Simulation summary

| formula | space group | system | method | remark | result | experiment |
|---|---|---|---|---|---|---|
| PbRuO4 | Cmmm | - | DFT (r2SCAN) | - | net magnetic moment 0.00 μB/atom | - |
| VSnTe4 | P2/m | - | DFT (LDA) | - | net magnetic moment 0.00 μB/atom | - |
| wurtzite GaP | P63mc | - | DFT (PBEsol) | - | volume 20.5 Å³/atom | GaP (F-43m): volume = 20.24 Å³/atom (diffraction) |
| rock-salt scandium mononitride | Fm-3m | - | DFT (LDA) | - | volume 10.9 Å³/atom | volume = 10.94 Å³/atom (diffraction) |
| AgCuO2 | C2/m | biaxially strained by -2% in the (001) plane | DFT (PBE) | - | lattice constant b 2.765 Å; lattice constant c 6.016 Å; density 6.540 g/cm³; mean distance to the nearest neighbour 1.927 Å; shortest distance from O to its first shell of neighbours 1.861 Å; longest distance from O to its first shell of neighbours 1.861 Å | AgCuO2 (C2/m): a = 6.062, b = 2.802, c = 5.859 Å (powder X-ray diffraction, on the paper's own axes) |
| PbTaCSn | P3m1 | - | rev-vdW-DF2 | - | volume 21.2 Å³/atom | - |
| ZnIn5 | R32 | +0.5% biaxial strain in the (0001) plane | DFT (PBEsol) | - | calculated band gap 0.00 eV | - |
| CoNiCuAl | P4mm | constrained to the IrNiCuAl lattice | DFT (PBE) | - | density of states within about 0.2 eV of the Fermi level 0.899 states/eV per atom; spin polarisation near the Fermi level -54.12 %; largest spin moment on one atom 1.635 μB | - |
| AuGaSe2 | P-3m1 | - | DFT (PBEsol) | - | volume 20.0 Å³/atom | - |
| CsGa7 | R-3m | +2% uniaxial strain along [0001] | DFT (LDA) | - | volume 22.2 Å³/atom | unstrained CsGa7 (R-3m): volume = 22.97 Å³/atom (diffraction) |
| B1 germanium carbide | - | (001)-plane biaxial strain: +3%, cell clamped out of plane | DFT (LDA) | without LO-TO splitting | highest zone-center phonon frequency 252 cm-1 | - |
| ordered Sn0.5Ge0.25Si0.25 | Pmm2 | - | PET-OMat-S (machine-learned potential) | - | volume 28.8 Å³/atom | - |